Computed values

Compound, Symmetry, Case, lab value, Theory, Remark, Result
indium aluminum antimonide In₂AlSb₃, #156, -, -, DFT-PBEsol, doubtful: the gap is so narrow that the bands may be crossed or inverted, calculated minimum direct band gap 0.122 eV
vanadium cobalt silicide VCoSi, #216, -, -, DFT-HSE06, -, calculated minimum direct band gap 1.976 eV
alpha-NiS, P63/mmc, -, -, DFT-PBE, -, density of states within about 0.2 eV of the Fermi energy 0.674 states/eV per atom; average electron speed at the Fermi level 3.263 10⁵ m/s
strontium cadmium silicide SrCd₂Si₂, #164, -, -, PET-OMAD-S (machine-learned potential), -, E_form 0.0 eV/atom
zircon-type LuVO₄, -, -, "volume = 12.80 Å³/atom (298 K, diffraction)", DFT-PBEsol, -, average volume per atom 13 Å³/atom
scandium aluminum nitride ScAlN₂, #160, under uniaxial strain of -1.6% in the [11̄00] direction, -, PET-MAD-S 1.6 (machine-learned potential), -, elastic strain energy 1.969 meV per atom; uniaxial tensile stress (negative in compression) -3.167 GPa
titanium tantalum carbide TiTaC, #156, using the TiWC cell parameters, -, DFT-PBEsol, -, density of states within about 0.2 eV of the Fermi energy 0.840 states/eV per atom; average electron speed at the Fermi level 3.020 10⁵ m/s; polarization-averaged intraband plasma energy 4.603 eV; Drude plasma frequency for light polarized in the basal plane 4.701 eV; Drude plasma frequency for light polarized along c 4.401 eV; directionally averaged resistivity–mean free path product 8.012 10⁻¹⁶ Ω m²
TiVCN, #156, -, -, DFT-PBEsol, -, density of states within about 0.2 eV of the Fermi energy 0.293 states/eV per atom; average electron speed at the Fermi level 3.356 10⁵ m/s; isotropic shear modulus μ (Hill approximation) 155.3 GPa; Young's modulus E in the Hill approximation 397.8 GPa; single-crystal elastic constant C11 563.2 GPa; single-crystal elastic constant C12 175.6 GPa